Within BLYP, Nb2ReZn in P4/mmm is found to have a cell volume per atom of 17.2 Å3/atom.
K2PbHfTe4 in P2/m was studied in PET-OMAD-S (machine-learned potential), where its cell volume per atom equals 34.0 Å3/atom.
Within hybrid DFT (HSE06), Al4NAs3 in Amm2 is found to have a cell volume per atom of 19.2 Å3/atom.
Within MACE-MPA-0 (machine-learned potential), BeHgS2 in Cm is found to have a cell volume per atom of 19.6 Å3/atom.
Within DFT (PBEsol), MgCdPd3Si in R3m is found to have a cell volume per atom of 15.9 Å3/atom.
AgHg2GaS4 in I-42m was studied in DFT (LDA), where its cell volume per atom equals 22.6 Å3/atom.
Within DFT (r2SCAN), Zr4PdAg in I422 is found to have a cell volume per atom of 20.7 Å3/atom.
ordered ZrS0.5Se0.5Te in P3m1 was studied in DFT (LDA), where its cell volume per atom equals 25.0 Å3/atom.
ordered Y3ZnAl1.5In0.5 in I4mm was studied in DFT (r2SCAN), where its cell volume per atom equals 23.7 Å3/atom.
SrSnC in P4/nmm was studied in rVV10, where its cell volume per atom equals 23.7 Å3/atom.
Within hybrid DFT (HSE06), ilmenite-type zinc metastannate in R-3 is found to have a cell volume per atom of 11.4 Å3/atom.
Measurements on CuAl (C2/m) find a volume of 14.03 Å³/atom (diffraction). CuAl in P4/mmm was studied in BEEF-vdW, where its cell volume per atom equals 13.6 Å3/atom.
Experimentally, unstrained AlAs (F-43m) has a volume of 22.67 Å³/atom (diffraction). wurtzite aluminum arsenide (-2.4% uniaxial deformation along [0001]) was studied in SG4, where its cell volume per atom equals 22.4 Å3/atom.
ordered W0.5Mo0.5Se2 in Cm was studied in PET-OMAD-S+D3(BJ) (machine-learned potential), where its cell volume per atom equals 18.7 Å3/atom.
Within r²SCAN+SOC, TaRhZn2 in P4mm is found to have a cell volume per atom of 14.8 Å3/atom.
Within DFT (PBEsol), Sc2CO in R-3m is found to have a cell volume per atom of 13.2 Å3/atom.
As measured, ZrN (Fm-3m) has a volume of 11.99 Å³/atom (diffraction). zirconium nitride in P-62m was studied in DFT (PBEsol), where its cell volume per atom equals 12.9 Å3/atom.
Experiment gives K2HgSnSe4 (I-42m) at ambient pressure a volume of 28.27 Å³/atom (diffraction). Within r²SCAN+SOC, K2HgSnSe4 in I-42m (at 2 GPa) is found to have a cell volume per atom of 26.9 Å3/atom.
Within DFT (r2SCAN), NaRb2TlF6 in R-3 is found to have a cell volume per atom of 17.0 Å3/atom.
Ce2Rh in R-3m was studied in hybrid DFT (HSE06), where its cell volume per atom equals 23.1 Å3/atom.
SnTi2O in Cmmm was studied in DFT (LDA), where its cell volume per atom equals 14.9 Å3/atom.
Experiment gives ScAlCO (R-3m) a volume of 11.55 Å³/atom (293 K, diffraction). ScAlCO in R-3m was studied in SevenNet-0 (machine-learned potential), where its cell volume per atom equals 11.8 Å3/atom.
In2HfCl2Br4 in C2/m was studied in DFT (PBEsol), where its cell volume per atom equals 29.6 Å3/atom.
Within DFT (PBEsol), SrGeSeO6 in P312 is found to have a cell volume per atom of 12.6 Å3/atom.